Simulation summary

HSE06 hybrid DFT predicts that tetragonal MgAl2Se2S2 (space group P-4) has a calculated band gap E_g of 4.04 eV.
HSE06 hybrid DFT gives tetragonal intermetallic Mg3AuAg2 (space group P4/mmm) a calculated band gap E_g of 0.00 eV.
r2SCAN meta-GGA gives cubic lutetium indium carbide (Lu3InC) (space group Pm-3m) a calculated band gap E_g of 0.00 eV.
HSE06+D3(BJ) gives C4H10Se (space group P1) a calculated band gap E_g of 4.66 eV.
Experimentally, unstrained Li3VO4 (Pmn21) has an optical gap of 3.87 eV (single crystal, UV-visible transmission edge). HSE06 hybrid DFT predicts that Li3VO4 (space group P2/c) (-3% uniaxial strain along [010]) has a calculated band gap E_g of 3.75 eV.
r2SCAN meta-GGA gives rhombohedral Al7NP6 (space group R3m) a calculated band gap E_g of 1.18 eV.
HSE06 hybrid DFT predicts that tetragonal strontium oxide (SrO2) (space group I4/mmm) (uniaxial strain ε = -1% along [100]) has a calculated band gap E_g of 4.60 eV.
GGA-PBEsol gives TaRu7 (space group Fm-3m) a calculated band gap E_g of 0.00 eV.
Experiment gives CuAlTe2 (I-42d) a band gap of 2.18 eV (single crystal, 80 K, absorption edge from transmission and reflection). GGA-PBEsol gives CuAlTe2 (space group P42/m) a calculated band gap E_g of 1.27 eV.
r2SCAN meta-GGA predicts that Ba4As2S (space group Fd-3m) has a calculated band gap E_g of 1.14 eV.
When ZrSeS (P-3m1) is measured, the band gap is 1.46 eV (single crystal, n-type, approximate). HSE06 hybrid DFT predicts that tetragonal ZrSeS (space group P-4m2) has a calculated band gap E_g of 0.77 eV.
HSE06 hybrid DFT predicts that tetragonal ordered Sn0.25Si0.75 (space group P-4m2) (in the GeSi3 lattice) (remark: doubtful) has a calculated band gap E_g of 0.29 eV.